marcasite-type iron diselenide, (100) slab, 21.2 Å thick film; PBEsol; calculated E_g 0.00 eV [expt.: bulk FeSe2 (orthorhombic, Pnnm): band gap 1.0 eV]
rhodium, (111)-oriented slab, ~11 Å thick, outermost Rh replaced by Au; RPBE; work function 5.05 eV
GeNiPdSi, (010)-oriented slab, roughly 12 angstroms thick, using the ordered phase's crystallographic axes, outermost germanium atoms replaced by platinum; r2SCAN; work function 4.93 eV
CsNiCl3-type cesium cadmium bromide, (10-10) slab, 6.6 Å thick film; RPBE (remark: doubtful: it includes the strain energy of another functional's geometry); surface energy 0.08 J m-2
AlGa5P2As4 (space group P1); PET-OMat-S (machine-learned potential); formation enthalpy -0.38 eV per atom
Ge4Si (space group C2/m), neutral Si-on-Ge antisite (site 2 of 4), 30-atom cell; PBE; calculated largest energy gap near the Fermi level 0.611 eV; calculated E_gap (HOMO-LUMO) 0.611 eV [expt.: undoped Ge0.8Si0.2 (diamond, random alloy, Fd-3m): band gap 0.85 eV (300 K)]
LiTaO3 (space group Cmcm); PET-OMat-S (machine-learned potential); average volume per atom 14.3 A^3/atom [expt.: LiTaO3 (R3c): volume 10.56 Å³/atom (diffraction)]
α-quartz silica (space group P3121), H_O center, site fraction 1/18; PBEsol (remark: doubtful); substitution energy E_sub 6.62 eV
LiAgF2 (space group I-42d); PBE; cell parameter a 5.193 angstrom; mass per unit volume 4.589 g/cm3; avg. NN distance r_NN 2.002 angstrom; average distance d_avg from Ag to the 4 nearest atoms 2.382 angstrom
O8Ti3W (space group Cmmm), Ta_Ti center (site 1 of 2), site fraction 1/6; r2SCAN+rVV10 (remark: doubtful: it includes the strain energy of another functional's geometry); substitution energy E_sub 1.20 eV
N2NbTa (space group Imm2), (100) slab, 10.1 Å thick film; HSE06 (remark: doubtful: the step to a band edge, which was taken from another method's bands, may not hold here); calculated E_g 0.00 eV
PdSiW (space group Fmm2); PBE; N(E) within ~0.4 eV of E_F 0.833 states/eV per atom
tantalum nitride (space group P-6m2), (11-20) slab, 7.3 Å thick film; PET-OMAD-S (machine-learned potential); surface energy 3.07 J m-2
FeMnV2 (space group P4/mmm); PBEsol; average volume per atom 11.4 A^3/atom
α-CdSO4 (space group Pmn21), (100) surface, 6.5 Å film; HSE06@PBE; conduction band minimum below the vacuum level 4.08 eV
Al2N5Sc3 (space group C2/m); PBE; harmonic mean of the directional hole effective masses 0.426 m_e
Al3GaN4 (space group P3m1), (11-20) slab, 4.7 Å thick film; HSE06@PBE; calculated lowest direct bandgap 3.044 eV [expt.: Al0.75Ga0.25N (alloy, wurtzite, P63mc): band gap 5.25 eV (film, 300 K, deep-UV photoluminescence)]
3R-CaSi2 (space group R-3m), As substituting for Si, 1 in 32; PBE (remark: doubtful: it includes the strain energy of another functional's geometry); substitution energy E_sub -0.19 eV
As2Ir2La (space group P4/nmm); PW91; N(E) within ~0.2 eV of E_F 0.575 states/eV per atom
GaNaTe2 (space group I4/mcm), (101) slab, 15.5 Å thick film; PET-OMat-S (machine-learned potential); surface energy 0.28 J m-2
Ba3Al3SiGe2 (space group R32), (10-10) surface, 8.7 Å film; PBEsol; calculated E_g 0.00 eV
ferroelectric LiNbO3 (space group R3c), (11-20) surface, 5.2 Å film; PBE; surface energy 0.82 J m-2
Mg2O8Pd3 (space group P63mc), Cu_Pd center, site fraction 1/6; PBEsol; cell parameter a 6.058 angstrom; unit cell dimension c 9.003 angstrom; mean dopant–neighbour distance over the 6 closest atoms 1.995 angstrom; relative change in volume per atom -1.102 %
TaMo3S5Se3 (space group Pm), Cl substituting for S (site 3 of 5), 10% Cl; vdW-DF-cx (remark: doubtful); N(E) within ~0.4 eV of E_F 0.150 states/eV per atom
tetragonal LaC2 (space group I4/mmm), (001) surface, 19.6 Å film; PBEsol; work function 4.18 eV
AuPt3 (space group C2/c), (001) slab, 9.1 Å thick film; PBEsol; work function 5.72 eV
C2NbSi (space group P3m1), Ta_Nb center (site 2 of 2), site fraction 1/8; PBEsol; N(E) within ~0.4 eV of E_F 0.281 states/eV per atom
Nb3Ni8 (space group C2/m); LDA (remark: doubtful: it includes the strain energy of another functional's geometry); formation enthalpy -0.28 eV per atom
AgLiSb2Sn (space group P-4m2); WC; N(E) within ~0.4 eV of E_F 0.198 states/eV per atom
S5Se3Sn4 (space group Cm), neutral V_Se center (site 2 of 2), vs. pure elements, 24 atoms/cell; PBEsol; E_form 1.38 eV
C3Ge5 (space group P-43m); WC (remark: doubtful: it includes the strain energy of another functional's geometry); formation enthalpy 0.61 eV per atom
ZrGeO4 (space group I41/a), (001) surface, 5.3 Å film; BLYP; conduction band minimum below the vacuum level 3.60 eV